Computed values

[r²SCAN+rVV10] Ti2CSn MAX phase (P63/mmc): electronic DOS in a window of about ±0.4 eV centered on the Fermi energy = 0.473 states/eV per atom
[GGA-PBE] GeSiCSn (P3m1), neutral germanium vacancy (V_{Ge}), 36-atom simulation cell, with respect to the elemental phases: defect formation energy = 1.78 eV
[MACE-MPA-0 (machine-learned potential)] LaNbO4 (I41/a): volume per atom = 14.5 Å³/atom [experimental value: LaNbO4 (C2/c): volume = 13.85 Å³/atom (diffraction)]
[SevenNet-0 (machine-learned potential)] PdTe2 (Pa-3), arsenic incorporated on the tellurium sublattice (As_{Te}), 1 out of 16 (remark: doubtful: it includes the strain energy of another functional's geometry): substitution energy = 0.09 eV